Simulation summary

Hg3Zn2S5 (I-4m2, #119) | Stillinger-Weber (force field) | mean atomic volume 23 A^3/atom
PbZrS3 (Pm-3m, #221) | AFQMC | mean atomic volume 24 A^3/atom [experimental value: PbZrS3 (Pnma): volume = 23.63 Å³/atom (diffraction)]
Zn2MnO3 (P-3m1, #164) | GGA-PBEsol | mean atomic volume 10 A^3/atom
Na2Cd2AsP (P-4m2, #115) | GGA-PBEsol | mean atomic volume 22 A^3/atom
LiSmPd2P2 (P-3m1, #164) | PET-OMat-S (machine-learned potential) | mean atomic volume 16 A^3/atom
Sc4FeCo3 (P4/mmm) | GGA-PBEsol | mean atomic volume 14 A^3/atom
AgPS3 (Immm, #71) | PET-OMat-S (machine-learned potential) | mean atomic volume 28 A^3/atom [experimental value: AgPS3 (C2/m): volume = 21.13 Å³/atom (diffraction)]
Pb2CGe (R3m, #160), +0.75% strain applied along the [0001] axis | r²SCAN | mean atomic volume 25 A^3/atom
W3GaC2 (P63/mmc, #194), under an applied pressure of 12 GPa | GGA-PBEsol | mean atomic volume 12 A^3/atom
Ga7Ge5 (Cm, #8) | GGA-PBEsol | mean atomic volume 18 A^3/atom
Cd3Zn5Se4Te4 (R3m, #160) | r²SCAN | mean atomic volume 28 A^3/atom
K2PdSe2 (Cmc21, #36) | r²SCAN | mean atomic volume 28 A^3/atom